First-principles data

Task: estimate the DFT-r2SCAN result for CaPt<sub>2</sub>Ge in Cmcm.
Answer: Fermi-level DOS projected onto Ca 3d orbitals (per eV per Ca atom) 0.31, Fermi-level DOS projected onto Pt 5d orbitals (per eV per Pt atom) 0.24, Fermi-level DOS projected onto Ge 4s orbitals (per eV per Ge atom) 0.069 and Fermi-level DOS projected onto Ge 4p orbitals (per eV per Ge atom) 0.47

Q: What does r²SCAN+rVV10 give for Rb<sub>3</sub>K<sub>3</sub>CdBr<sub>8</sub> in R-3m?
A: The average volume per atom is 38.5 Å3/atom.

Q: What does r²SCAN shifted to the HSE06 gap give for LaCe2GeN5 in I4/mcm?
A: The long-wavelength refractive index is 3.08, the high-frequency dielectric constant ε<sub>∞</sub> is 9.50, the refractive index n (λ = 589 nm) is 3.81, the Δn(λ → ∞) is 0.154, the birefringence at 589 nm is 0.403 and the photon energy at which the direct absorption coefficient reaches 1 μm⁻¹ is 2.00 eV.

Task: estimate the DFT-r2SCAN result for LaYRh<sub>4</sub>Sn<sub>2</sub> in P-6m2.
Answer: imaginary part of the interband dielectric function at 0.5 eV 79, imaginary part of the interband dielectric function at 0.75 eV 45, imaginary part of the interband dielectric function at 1 eV 25, imaginary part of the interband dielectric function at 1.25 eV 26, imaginary part of the interband dielectric function at 1.5 eV 25 and imaginary part of the interband dielectric function at 2 eV 16

Task: estimate the DFT-HSE06 result for Cs<sub>3</sub>Pm<sub>2</sub>AcTe<sub>6</sub> in C2/m (remark: 4f levels left out).
Answer: theoretical band gap E<sub>g</sub> 2.10 eV

Q: What does r²SCAN+rVV10 give for Ba<sub>4</sub>AgGa<sub>5</sub>Se<sub>12</sub> in P-4?
A: The average Bader charge of Ag is 0.13 e, the average Bader charge of Ba is 1.49 e, the average Bader charge of Ga is 1.07 e and the average Bader charge of Se is -0.96 e.

Task: estimate the DFT-r2SCAN result for Tb<sub>2</sub>Pt<sub>9</sub>Ge<sub>3</sub> in C2/c.
Answer: E<sub>f</sub> -0.84 eV atom⁻¹

Task: estimate the DFT-r2SCAN result for NdIrGe in Pnma.
Answer: Drude plasma energy ħΩ_p 3.64 eV, rms Fermi velocity ⟨v_F²⟩^(1/2) 4.28 ×10⁵ m/s, λ × ρ<sub>0</sub> 17.0 ×10⁻¹⁶ Ω m², min. plasma freq. 3.13 eV, maximum plasma energy ħω_p 4.10 eV and resistivity–mean free path product along the best axis 14.0 ×10⁻¹⁶ Ω m²

Task: estimate the r²SCAN+rVV10 shifted to the HSE06 gap result for ZrC<sub>5</sub>H<sub>5</sub>Br<sub>3</sub> in P-1.
Answer: photon energy at which the direct absorption coefficient reaches 1 μm⁻¹ 3.50 eV, theoretical optical absorption onset relative to E<sub>g</sub> 0.15 eV, photon energy at which the direct absorption coefficient reaches 10 μm⁻¹ 4.06 eV, optical absorption coefficient for vertical transitions at a wavelength of 589 nm 0.00 per μm and maximum theoretical PV efficiency for a 0.5-micrometer-thick absorber (direct absorption only) 1.3 %

Q: What does DFT-r2SCAN give for ScMnFeC<sub>2</sub> in I-4m2?
A: The bulk modulus (K) is 119 GPa.

Task: estimate the DFT-r2SCAN result for Ba<sub>5</sub>AgAu<sub>2</sub> in I4/mcm (remark: metallic, and in good metals electrons carry most of the heat).
Answer: bulk modulus divided by modulus of rigidity 3.45, longitudinal speed of sound 2.13 km/s, transverse acoustic velocity 0.97 km/s, Debye-averaged speed of sound 1.10 km/s, Debye temperature T<sub>D</sub> 96 K and glass limit of κ<sub>lat</sub> 0.19 W m⁻¹ K⁻¹

Task: estimate the DFT-r2SCAN result for ε-TiH<sub>2</sub> in I4/mmm.
Answer: average volume per atom 7.1 Å3/atom
In the lab, it shows a volume of 7.25 Å³/atom (diffraction).